First-principles data

compound & space group & case & functional & remark & highest Γ-point phonon frequency [1/cm] & experiment \\
\hline
P1 S1 Sb1 & P4/nmm & - & rVV10 & without LO-TO splitting & 204 & - \\
O4 Pd1 Pt1 Rb2 & Amm2 & - & SevenNet-0 (machine-learned potential) & without LO-TO splitting & 548 & - \\
Cd1 Se5 Sn4 & I4/mmm & - & DFT (r2SCAN) & without LO-TO splitting & 169 & - \\
TaMoCo3Ni3 & Amm2 & - & hybrid DFT (HSE06) & without LO-TO splitting & 300 & - \\
Ca1 S3 Ti1 & Pm-3m & - & WC & without LO-TO splitting & 378 & - \\
Au1 Ca1 Co1 Si2 & I-4m2 & - & SevenNet-0 (machine-learned potential) & without LO-TO splitting & 363 & - \\
MgV2Se4 & C2/m & - & PET-OMat-S (machine-learned potential) & without LO-TO splitting & 333 & - \\
Ba1 Co1 O6 Ru1 & P-31m & - & PET-OMat-S (machine-learned potential) & without LO-TO splitting & 627 & - \\
C2 Si1 Ti1 & P6$_{3}$mc & - & DFT-LDA & without LO-TO splitting & 804 & - \\
wurtzite LiBr & P63mc & - & DFT-LDA & without LO-TO splitting & 359 & LiBr (Fm-3m): highest zone-centre phonon 171 cm⁻¹ (film, 295 K, far-infrared transmission minimum) \\
Br1 C1 N1 & I4mm & - & HSE06+D3 & without LO-TO splitting & 2327 & Br1 C1 N1 (Pmmn): highest zone-centre phonon 2190 cm⁻¹ (polycrystal, 78 K, Raman) \\
Cr1 Mo3 V8 & C2/m & - & DFT (PBEsol) & without LO-TO splitting & 302 & - \\
VCr4Mo2 & R-3m & - & MACE-MPA-0 (machine-learned potential) & without LO-TO splitting & 287 & - \\
Hg2 Li1 S4 Tl1 & I-42m & - & SG4 & without LO-TO splitting & 360 & - \\
C51H33Cl3O4S4 & P1 & at 2 GPa & r2SCAN+D3(BJ) & doubtful: the cell isn't fully relaxed; without LO-TO splitting & 3250 & - \\
As1 Ga1 O3 & R3m & - & DFT (PBEsol) & without LO-TO splitting & 747 & - \\